DFT results

* TaNb5Se8 (Pm): r2SCAN average volume per atom 22.0 A^3/atom
* O5 Pb1 Se2 (C2/c, #15): r2SCAN+rVV10 average volume per atom 16.6 A^3/atom; vs expt.: O5 Pb1 Se2 (P21/c): volume 15.58 Å³/atom (295 K, diffraction)